Calculated properties

| Compound | Symmetry | Case | Theory | Result | measured |
|---|---|---|---|---|---|
| wurtzite beryllium monoxide | P63mc, no. 186 | -2.4% axial strain in the [1-100] direction | r2SCAN | volume 6.8 Å³ per atom | unstrained BeO (P63mc): volume = 6.90 Å³/atom (diffraction) |
| ZnCdTe2 | Pmn21, no. 31 | - | bond-order (force field) | energy relative to the I-42d order 6.255 meV/atom | - |
| Ta3O8 | Pmma, no. 51 | +0.75% axial strain in the [010] direction | HSEsol | calculated band gap 0.00 eV | - |
| PS2 | P-3m1 | on the lattice of AsS2 | r2SCAN+D3(BJ) | density of states within about 0.2 eV of the Fermi level 0.450 states/eV per atom; mean Fermi velocity 5.464 10⁵ m/s | - |